With PET-OMat-S (machine-learned potential), we obtain for CrMo2N4W in P-6m2, hexagonal a wavenumber of the lowest-lying optical phonon at the Brillouin zone centre (negative if imaginary) of 101.5 cm⁻¹.
With HISS, we obtain for the (100) surface of Al3As3In2P2 in C2, monoclinic (9.1 Å slab) a calculated band gap Eg of 1.82 eV.
Calculations on the (100) surface of Co8Rh in I4/mmm, tetragonal (3.7 Å slab) with DFT (PBEsol) yield a D(E) averaged from about 0.2 eV below to about 0.2 eV above EF of 1.561 states/eV per atom, a spin polarization around the Fermi energy of -74.65 % and a largest atomic spin magnetic moment of 1.925 Bohr magnetons.
Calculations on the (100) surface of orthorhombic LaS2 (12.1 Å slab) with HISS yield an ionisation energy of 4.87 eV.
With rev-vdW-DF2, we obtain for Sn substituting for Zr in Sr2ZrAlO6 in Fm-3m (1 in 4) a D(E) averaged from about 0.4 eV below to about 0.4 eV above EF of 0.477 states/eV per atom.
Calculations on ordered Cd0.4Zn0.6O in Imm2, orthorhombic with GW (G0W0 from r²SCAN) yield a calculated widest DOS gap near the Fermi level EF of 1.064 eV and a calculated E_gap (HOMO-LUMO) of 1.064 eV. Measurements on Cd0.4Zn0.6O (alloy, wurtzite, P63mc) find an optical gap of 2.95 eV (direct, electrodeposited polycrystalline film, optical transmission).
With optB88-vdW, we obtain for a bismuth dopant on an iridium site in Ca4IrO6 in R-3c, rhombohedral (site fraction 1/4) a M_tot per cell of 2 Bohr magnetons and a largest atomic spin magnetic moment of 0.576 Bohr magnetons.
Calculations on C3NH5Br in P-1, triclinic with DFT-LDA (remark: doubtful: it relaxed to a cell whose proportions differ from the given one's by over 8%) yield an effective mass of electrons of 2.24 m_0.
With r2SCAN meta-GGA, we obtain for As6LaY5 in C2/m, monoclinic an a-axis lattice constant of 7.215 Å, a lattice constant b of 12.50 Å and a c of 7.215 Å.
With r2SCAN meta-GGA, we obtain for a neutral palladium vacancy (next to 3 Au, 2 Fe and 7 Pd) in AuFePd3 in C2/c, monoclinic (30-atom host supercell, chemical potentials taken from the elemental phases) an E_form of 1.33 eV.
Calculations on the (100) surface of Ag2Pt in P2/m, monoclinic (20.8 Å slab) with BEEF-vdW (remark: doubtful: it includes the strain energy of another functional's geometry) yield a surface energy of 0.88 J m-2.
With Stillinger-Weber (force field), we obtain for Se2TeZn3 in I-4m2, tetragonal a single-crystal elastic constant C44 of 33.68 GPa, a VRH Poisson's ratio of 0.316, an isotropic aggregate VP of 4.629 km s⁻¹, a S-wave velocity of the polycrystalline material of 2.401 km s⁻¹ and an elastic Debye temperature θD of 274.6 K.
Calculations on the (11-20) surface of CCr2Ga in R-3m, rhombohedral (4.3 Å slab) with HSE12 yield a D(E) averaged from about 0.2 eV below to about 0.2 eV above EF of 0.192 states/eV per atom, a spin polarization around the Fermi energy of 38.14 % and a largest atomic spin magnetic moment of 2.732 Bohr magnetons.
Calculations on the neutral sulfur self-interstitial in AsBaCuS4 in I-4, tetragonal (28-atom host supercell) with SCAN+rVV10 yield a calculated widest DOS gap near the Fermi level EF of 1.287 eV and a calculated E_gap (HOMO-LUMO) of 1.287 eV.
With PBEsol+SOC, we obtain for a gadolinium dopant on a scandium site in delafossite CuO2Sc in R-3m, rhombohedral (site fraction 1/7) a calculated widest DOS gap near the Fermi level EF of 2.239 eV and a calculated E_gap (HOMO-LUMO) of 2.239 eV. Experiment gives undoped CuO2Sc (3-layer polytype, R-3m) an optical gap of 3.88 eV (powder, UV-vis absorption spectra).
With r2SCAN meta-GGA, we obtain for B1 SeY a D(E) averaged from about 0.4 eV below to about 0.4 eV above EF of 0.496 states/eV per atom.